Calculated properties

## CdSeTe3Zn3 (space group P3m1), P = 1.5 GPa
DFT-PBEsol results
lowest Γ-point phonon frequency excluding acoustic modes (imaginary reported as negative): 25.18 1/cm

## elpasolite Cs2LiYCl6 (space group Fm-3m)
DFT-PBEsol results
electron band mass: 1.50 m₀

## IrMo3O8 (space group R-3), under biaxial strain of -0.8% in the (0001) plane
DFT-HSE06 results
maximum site-projected spin moment: 1.098 μB

## scandium aluminate (space group R3m)
GW (G₀W₀@PBE) results
theoretical min. direct gap: 6.416 eV

## LaPb2Sn (space group P4/mmm)
DFT-PBE results
c33: 66.69 GPa
c44: 27.32 GPa
VRH Poisson's ratio: 0.309
speed of sound (longitudinal, polycrystalline): 2.898 km/s
speed of sound (shear waves, polycrystal): 1.522 km/s
Debye characteristic temperature from elastic data: 163.3 K

## BaSrTi2O6 (space group Cm), -2% biaxial strain in the (001) plane
rigid-ion Morse (force field) results
remark: doubtful
E_strained − E_unstrained: 7.606 meV/atom
average in-plane stress (tensile positive): -5.104 GPa

## AuInO (space group Cmme), biaxially strained by -3% in the (100) plane, cell otherwise fixed
DFT-PBEsol results
N(E) within ~0.2 eV of EF: 0.104 states/eV per atom
E_strained − E_unstrained: 16.25 meV/atom
average in-plane stress (tensile positive): -4.434 GPa

## AlMo2N5Si2 (space group R3m)
DFT-PBEsol results
N(E) within ~0.2 eV of EF: 0.208 states/eV per atom

## hafnium silicate (space group F-43m)
MACE-MPA-0+D3(BJ) (machine-learned potential) results
E_f: -3.15 eV atom⁻¹
measured: HfSiO4 (hafnon (zircon structure), I41/amd): formation enthalpy = -2050.6 kJ/mol (298 K, drop solution calorimetry)

## CaS3Sn (space group R3m)
PET-OMat-S (machine-learned potential) results
E_f: -0.78 eV atom⁻¹

## FeNi3 (space group I4/mmm), under biaxial strain of -1.2% in the (001) plane
DFT-PBEsol results
atomic volume: 10.5 A^3/atom
measured: unstrained FeNi3 (Pm-3m): volume = 11.14 Å³/atom (diffraction)

## SnTi2O6 (space group C222)
PBE0 results
theoretical min. direct gap: 5.808 eV

## cubic lanthanum aluminate, under biaxial strain of +0.8% in the (001) plane
PW91 results
electron band mass: 0.56 m₀

## Al2AsGaSb2 (space group P3m1), under biaxial strain of +1% in the (11-20) plane
PET-MAD-S 1.6 (machine-learned potential) results
atomic volume: 27.4 A^3/atom

## wurtzite lithium fluoride, under biaxial strain of -1% in the (11-20) plane
WC results
E_strained − E_unstrained: 0.486 meV/atom
average in-plane stress (tensile positive): -0.569 GPa

## IrNa4O4 (space group I4/m), P = 10 GPa
PET-OMAD-S (machine-learned potential) results
lowest Γ-point phonon frequency excluding acoustic modes (imaginary reported as negative): 172.6 1/cm

## ordered In0.5Al0.5N (space group P3m1), -4.5% axial strain in the [0001] direction
DFT-PBEsol results
remark: without LO-TO splitting
top zone-centre optical mode: 733 1/cm

## ordered Sc0.375Al0.625N (space group Cm)
DFT-PBEsol results
D_calc: 3.385 g/cc
⟨dNN⟩: 1.923 Å
unit-cell parameter a: 20.73 Å
b-axis length: 3.260 Å
c-axis length: 5.765 Å
β (conventional cell): 106.0 degrees

## alpha-gallium nitride, under biaxial strain of +0.5% in the (0001) plane
DFT-PBE results
atomic volume: 12.0 A^3/atom
measured: unstrained GaN (P63mc): volume = 11.52 Å³/atom (diffraction)

## Bi2RuFeO6 (space group R3), +3% biaxial strain in the (0001) plane
DFT-PBEsol results
unit-cell parameter a: 5.787 Å
c-axis length: 12.65 Å
D_calc: 9.111 g/cc
⟨dNN⟩: 2.100 Å
minimum first-shell distance around Ru: 2.040 Å
longest Ru–X distance (X = first-shell neighbor): 2.041 Å

## AlGa2P3 (space group I-4m2)
DFT-PBE results
unit-cell parameter a: 3.895 Å
c-axis length: 16.50 Å
D_calc: 3.442 g/cc
⟨dNN⟩: 2.382 Å
minimum first-shell distance around Ga: 2.384 Å
longest Ga–X distance (X = first-shell neighbor): 2.388 Å

## CoNiSi (space group Amm2), on the lattice of PtNiSi
RPBE results
net spin moment: 0.32 μB/atom

## ordered Ge0.125Si0.875 (space group Amm2), P = 6 GPa
DFT-PBEsol results
remark: without LO-TO splitting
top zone-centre optical mode: 532 1/cm

## BaO9Ru3Sr2 (space group P4/mmm), under biaxial strain of +0.5% in the (100) plane
DFT-PBEsol results
atomic volume: 12.3 A^3/atom